crystal  symmetry  method  result  measured
antifluorite magnesium stannide  #225  CHGNet 0.3.0 (machine-learned potential)  G$_{VRH}$ 4.13 GPa; E$_{VRH}$ 11.97 GPa; C11 44.17 GPa; C12 35.57 GPa; C44 4.02 GPa; Poisson's ratio (Voigt–Reuss–Hill average) 0.448  shear modulus = 34.2 GPa (Voigt average from measured stiffnesses), C11 = 82.4 GPa, C12 = 20.8 GPa (300 K), C44 = 36.6 GPa (sound velocities)
Al$_3$AsSb$_2$  #156  GGA-PBEsol  G$_{VRH}$ 30.53 GPa; E$_{VRH}$ 77.97 GPa; C11 102.3 GPa; C12 39.37 GPa; C13 29.80 GPa  -